Simulation summary

DFT (PBE) predicts that Ca3Ni4As4 [I-43m, No. 217] has a net magnetization of 0.00 μ_B/atom.

r2SCAN meta-GGA gives HfVN2 [Imm2] (remark: doubtful: it includes the strain energy of another functional's geometry) a formation enthalpy of -1.43 eV/atom.

PBEsol+U gives TiVO4 [I-4m2] (-2% biaxial strain in the (110) plane) a density of states N(E) averaged over approximately EF ± 0.2 eV of 0.476 states/eV per atom, an electron spin polarization in an energy window around EF of 100 % and a highest spin moment of any atom of 1.097 μB.

DFT (PBEsol) predicts that Y3Sc2InN6 [P2/m, No. 10] (+1.5% uniaxial strain along [100]) has a lattice parameter a of 5.832 Å, a unit-cell parameter b of 3.322 Å, a c-axis lattice parameter of 8.127 Å, a density of 5.859 g/cm3, an average nearest-neighbor distance ⟨dNN⟩ of 2.325 Å and a min. Sc–1NN distance of 2.291 Å.

GW (G₀W₀@PBE) predicts that h-MgO [P63/mmc] has a computed electronic band gap of 5.48 eV. In the lab, MgO (Fm-3m) shows a band gap of 7.77 eV (reflectance).

DFT (PBEsol) predicts that WMo [Imma, No. 74] has a density of states N(E) averaged over approximately EF ± 0.2 eV of 0.535 states/eV per atom and an avg. Fermi velocity vF of 7.234 10⁵ m/s.

DFT-LDA predicts that Sr2TiMnO6 [Fm-3m] (remark: doubtful) has a directionally averaged hole effective mass (harmonic mean) of 2.667 mₑ.

DFT (PBE) predicts that SiGe3N4O2 [P1, No. 1] (-0.8% uniaxial strain along [010]) has a volume per atom of 13.6 Å3/atom.

r2SCAN meta-GGA predicts that K3ClI2 [P-3m1, No. 164] (+2.4% biaxial strain in the (11-20) plane, other dimensions held) has an elastic strain energy of 4.281 meV/atom and a mean biaxial stress (tension positive) of 0.679 GPa.

DFT (PBE) gives SrZrO3 [Pm-3m, No. 221] (at 5 GPa) a volume per atom of 14.2 Å3/atom. In the lab, SrZrO3 (Pnma) at ambient pressure shows a volume of 13.79 Å³/atom (diffraction).

MACE-MPA-0+D3(BJ) (machine-learned potential) predicts that HfZr2SnO8 [I-4, No. 82] has a volume per atom of 11.5 Å3/atom.

DFT (PBE) predicts that In3Ga2BN6 [P3m1, No. 156] (at 5 GPa) has a volume strain εV of -3.217 %.

DFT (PBE) gives Ta2NbWC4 [P-6m2, No. 187] a density of states N(E) averaged over approximately EF ± 0.2 eV of 0.656 states/eV per atom.

DFT (PBEsol) predicts that Hf4VTa5Si6 [P3, No. 143] has a computed electronic band gap of 0.00 eV.

rVV10 gives MnNBr [P-6m2, No. 187] (remark: not the ground state; doubtful: the gap is so narrow that the bands may be crossed or inverted) a computed electronic band gap of 0.02 eV.

RPBE gives Y2CdSe4 [Fd-3m, No. 227] (at 2 GPa) a computed Eg^dir of 0.599 eV.

SCAN gives Ru2Ni3Si10 [I4/mmm, No. 139] (remark: doubtful: it includes the strain energy of another functional's geometry) a formation enthalpy of -0.35 eV/atom.

B3LYP predicts that BaHfTi2O7 [Imma] has a computed electronic band gap of 4.36 eV.

DFT (PBEsol) gives In2PSb [R3m, No. 160] a volume per atom of 30.5 Å3/atom.

PET-OMat-S (machine-learned potential) predicts that MnCoPt2 [Pmmm, No. 47] (-1.2% uniaxial strain along [100]) has an elastic strain energy of 2.681 meV/atom and a uniaxial stress (tension positive) of -5.757 GPa.

DFT-LDA predicts that Y3In3AlGaN8 [Cm, No. 8] (+1.2% uniaxial strain along [001]) has a lattice parameter a of 21.04 Å, a unit-cell parameter b of 3.239 Å, a c-axis lattice parameter of 5.720 Å, a density of 7.021 g/cm3, an average nearest-neighbor distance ⟨dNN⟩ of 2.222 Å and a min. Al–1NN distance of 2.044 Å.

DFT (PBEsol) gives Mg5Se4Te [I-4m2, No. 119] an electron effective mass of 0.19 mₑ.

PBE+D3(BJ) predicts that Al2AsPO8 [P222, No. 16] has a directionally averaged hole effective mass (harmonic mean) of 4.591 mₑ.

RPBE predicts that a sheet of Ga2SeS has an electron effective mass of 0.20 mₑ.

HSE06@PBE gives HgAs2O6 [P-31m, No. 162] (+2.25% biaxial strain in the (0001) plane, other dimensions held) a computed electronic band gap of 1.99 eV.

DFT (PBE) gives CoNi4Cu5 [P-6m2, No. 187] (at 5 GPa) a net magnetization of 0.17 μ_B/atom.

DFT (PBEsol) gives Zr10Pb7 [P-31m] a computed electronic band gap of 0.00 eV.

r2SCAN meta-GGA gives InGa3Al2P6 [P3m1, No. 156] a formation enthalpy of -0.54 eV/atom.

DFT (PBE) gives ZrSi2 [Fddd, No. 70] (on the lattice of TaSi2) (remark: without LO-TO splitting) a highest-frequency Γ mode without LO–TO splitting of 450 cm⁻¹.

DFT-LDA predicts that Si4CGe3 [Pm, No. 6] (+2.4% uniaxial strain along [001]) has a computed electronic band gap of 0.00 eV.

HSE06@PBE predicts that a sheet of Sb2Se3 has a conduction band minimum below the vacuum level of 4.13 eV.

rSCAN gives Pb3ZrSn2O9 [P4/mmm] (on the lattice of Pb3ZrTi2O9) a computed electronic band gap of 3.14 eV.